First-principles data

WMoTe4 (tungsten molybdenum telluride) in P-6m2
functional: r2SCAN+rVV10
volume: 26 Å^3/atom

intermetallic Sc5Mg2Ag2Zn in P4/mbm
functional: r²SCAN
volume: 22 Å^3/atom

Ti4Fe2As3 (titanium iron arsenide) in Amm2
functional: r²SCAN
volume: 15 Å^3/atom

Rb2Cu2Si8O19 in P21/m
functional: r²SCAN
volume: 15 Å^3/atom
lab value: volume 15.23 Å³/atom (diffraction)

Sc3Ag2Ga4 in C2/m
functional: r²SCAN
volume: 18 Å^3/atom

Zr3NiPt2Al3 in P-62m
functional: r²SCAN
volume: 17 Å^3/atom

intermetallic Sr2Pt4In3Ga in P-4m2
functional: r²SCAN
volume: 23 Å^3/atom

YZnPS in R-3m
functional: r2SCAN+rVV10
volume: 22 Å^3/atom